First-principles data

trigonal Ba3ZrHf2O9 (P-3m1) | DFT-PBE | bulk modulus 153 GPa
monoclinic Sc2HfSiO7 (Cm) | SevenNet-l3i5 (machine-learned potential) | bulk modulus 123 GPa
monoclinic Mg2CdCaS4 (Cm) | DFT-PBEsol | bulk modulus 52 GPa
cubic V (vanadium metal) (Im-3m) | DFT-PBE | bulk modulus 183 GPa; vs experiment: bulk modulus 162 GPa
Co4N (Pm-3m) | DFT-r2SCAN | bulk modulus 231 GPa
orthorhombic MoZrN2 (Pnnm) | PET-MAD-S 1.6 (machine-learned potential) | bulk modulus 280 GPa
orthorhombic Al3PAs2 (Imm2), at the lattice parameters of Ga3PAs2 | GFN1-xTB (tight binding) | bulk modulus 41 GPa
3R beta-indium sesquiselenide, at the lattice parameters of Sb2Se3 | PBE+D3(BJ) | bulk modulus 24 GPa; vs experiment: unstrained In2Se3 (beta' (monoclinic, layered), C2/m): bulk modulus 41.7 GPa (powder, synchrotron XRD in diamond anvil cell)
tetragonal BeSeO4 (beryllium selenate) (I-4), at the lattice parameters of BeSO4 | MACE-MPA-0 (machine-learned potential) | bulk modulus 54 GPa
In2SeS (P-6m2) | PET-MAD-S 1.6+D3(BJ) (machine-learned potential) | bulk modulus 31 GPa
hexagonal RuNbS4 (P-6m2) | rVV10 | bulk modulus 56 GPa
rhombohedral Zr3Si3N8 (R3) | MACE-MPA-0 (machine-learned potential) | bulk modulus 128 GPa